Simulation summary

Task: estimate the MACE-MPA-0 (machine-learned potential) result for CsKFe4As4 (Cmmm).
Answer: GH 27.40 GPa, Young's modulus E in the Hill approximation 71.02 GPa, Poisson's ratio νH in the Hill approximation 0.296, polycrystalline longitudinal elastic wave velocity vl 4.149 km s⁻¹, transverse acoustic velocity vT in polycrystalline form 2.233 km s⁻¹ and Debye temperature from elastic constants 269.0 K

Q: What does MACE-MPA-0 (machine-learned potential) give for ferroelectric LiNbO3 (R3c, rhombohedral)?
A: The V/N is 11.2 Å³ per atom.
In the lab, LiNbO3 (R3c) shows a volume of 10.62 Å³/atom (293 K, diffraction).

Task: estimate the r²SCAN result for CuNbO3 (R-3c, rhombohedral).
Answer: calculated electronic band gap 0.53 eV
Experimentally, CuNbO3 (C2/m) has a band gap of 2.0 eV.

Task: estimate the GGA-PBEsol result for In2Al4N5P (P3m1, trigonal).
Answer: lattice constant a 3.352 Å, cell parameter along the c axis 16.59 Å, mass per unit volume 4.511 g/cm3, average distance from each atom to its closest neighbor 1.956 Å, minimum first-shell distance around Al 1.865 Å and longest Al bond length in the first coordination shell 2.010 Å